DFT results

Crystal; Symmetry; System; Theory; Remark; net magnetic moment μ [μB/atom]; experiment
Ta2Fe3Ni; R-3m; -; LDA; -; 0.5; -
BaCrF6; R-3m; (0001) biaxial strain, ε = -0.5%; MVS; -; 0.2; -
La2FeAlO6; I4/m; +1.5% biaxial strain in the (001) plane; optB86b-vdW+SOC; not the ground state; 0.5; -
WMn2Pt; P4/mmm; -; r²SCAN; -; 1.0; -
YCoF6; R-3; in the InCoF6 lattice; PBEsol; -; 0.5; -
Li3RhO4; Cmmm; (010) biaxial strain, ε = +1%; r2SCAN+D3(BJ); -; 0.0; -
VRhSb; F-43m; at 2.5 GPa; LDA (VWN); -; 0.3; -
NbTiMn4; F-43m; in the HfTiMn4 lattice; LDA; -; 0.0; -
SrEuIr4Ge4; Cmmm; -; r2SCAN+SOC; -; 0.7; -
MnAgGa; P63/mmc; in the MnCuGa lattice; HSE06; -; 1.3; -
MgMn5SSe5; Cm; in the Ca5MgSSe5 lattice; LDA; -; 2.1; -
Hf2VS3Se3; R3; -; r2SCAN+rVV10+SOC; -; 0.1; -
L10 CoPt; P4/mmm; -2.4% uniaxial strain along [110]; r2SCAN+SOC; -; 1.2; unstrained CoPt (P4/mmm): net moment 1.2 μB/atom
ordered Ni2Sn0.5Si0.5O4; F-43m; at a pressure of 8 GPa; TM; -; 0.6; -
Ni5Pd; R32; -; PBEsol+SOC; -; 0.6; -
BaGd2O3; C2/m; -; PBEsol+U; -; 0.0; -